According to r2SCANh, Ti4Sn15IrO39F in P1 has a volume of 11.6 Å^3/atom.
At the DFT (r2SCAN) level, CoRuAlSi in #47 shows a volume of 11.9 Å^3/atom.
At the DFT (r2SCAN) level, silver nickel oxide (AgNiO$_{2}$) in #8 shows a volume of 12.2 Å^3/atom. In the lab, AgNiO2 (R-3m) shows a volume of 11.45 Å³/atom (diffraction).
At the HSEsol level, BiCu$_{16}$Hg$_{8}$Si$_{7}$Te$_{31}$I in #8 shows a volume of 27.7 Å^3/atom.
According to DFT (r2SCAN), La$_{12}$AgIr$_{5}$O$_{36}$ in #2 has a volume of 14.6 Å^3/atom.
At the r2SCAN+U level, VReO$_{6}$ in #146 shows a volume of 12.2 Å^3/atom.
According to r2SCANh, Ca$_{2}$SnAsS$_{6}$O$_{24}$ in #146 has a volume of 14.4 Å^3/atom.
According to DFT (r2SCAN), YFe5Ge in P4/nmm has a volume of 14.9 Å^3/atom.
According to r2SCAN+rVV10, hafnium tungstate (HfW$_{2}$O$_{8}$) in #163 has a volume of 15.1 Å^3/atom.
According to hybrid DFT (HSE06), LiGeSeS in #2 has a volume of 23.0 Å^3/atom.
At the hybrid DFT (HSE06) level, Cu$_{3}$ZnInSnO$_{6}$ in #5 shows a volume of 12.9 Å^3/atom.
According to DFT (r2SCAN), V$_{2}$GeAs$_{3}$ in #12 has a volume of 16.1 Å^3/atom.
At the DFT (r2SCAN) level, HfHg in #123 shows a volume of 21.7 Å^3/atom.
According to DFT (r2SCAN), Na$_{4}$TeO$_{5}$ in #2 has a volume of 12.1 Å^3/atom. Experimentally, it has a volume of 11.88 Å³/atom (diffraction).
According to DFT (r2SCAN), U$_{2}$Zr$_{7}$C$_{5}$N$_{4}$ in #71 has a volume of 13.1 Å^3/atom.
At the DFT (r2SCAN) level, rubidium molybdenum oxide (RbMo3O6) in P21/m shows a volume of 15.1 Å^3/atom.
According to DFT (r2SCAN), Mo2CoAs3 in P63/mmc has a volume of 15.3 Å^3/atom.
According to DFT (r2SCAN), W4GeSi7 in P4mm has a volume of 13.6 Å^3/atom.
According to hybrid DFT (HSE06), CdGaON in #29 has a volume of 13.4 Å^3/atom.
According to DFT (r2SCAN), Pb$_{6}$Sc$_{7}$Hf$_{8}$N$_{12}$ in #162 has a volume of 15.9 Å^3/atom.
At the DFT (r2SCAN) level, InP3N6 in I-42d shows a volume of 11.7 Å^3/atom.
According to DFT (r2SCAN), TiV$_{2}$Tc$_{2}$ in #139 has a volume of 14.0 Å^3/atom.
According to DFT (r2SCAN), CsAg$_{2}$PaTe$_{2}$S$_{2}$ in #12 has a volume of 31.5 Å^3/atom.
At the r2SCAN+rVV10 level, Pd3Pb3Bi4 in I-43d shows a volume of 25.5 Å^3/atom.